DFT results

Task: estimate the r²SCAN+rVV10 result for Cr1 S1 (P6_3/mmc, hexagonal) (remark: not the ground state).
Answer: volume per atom 16.5 Å^3/atom
Experiment gives it a volume of 14.81 Å³/atom (diffraction).

Q: What does PBEsol give for HgBe2Te3 (Imm2)?
A: The volume per atom is 25.6 Å^3/atom.

Q: What does LDA give for C2 Ge2 Nb3 Ti1 (P3m1, trigonal)?
A: The volume per atom is 13.5 Å^3/atom.

Task: estimate the PBEsol result for HfVW2N2 (Amm2).
Answer: volume per atom 12.4 Å^3/atom

Q: What does PBEsol give for Br12 Cr1 Cs4 Ge1 (R-3m, rhombohedral)?
A: The volume per atom is 32.9 Å^3/atom.

Q: What does r2SCAN give for Mo1 O5 V1 (P4/n, tetragonal)?
A: The volume per atom is 13.2 Å^3/atom.
As measured, it has a volume of 13.30 Å³/atom (diffraction).

Task: estimate the rVV10 result for O2 Sn1 Zn1 (Imma, orthorhombic).
Answer: volume per atom 17.7 Å^3/atom

Task: estimate the rVV10 result for S6 Se4 Sn4 Ta1 (P3m1, trigonal).
Answer: volume per atom 24.2 Å^3/atom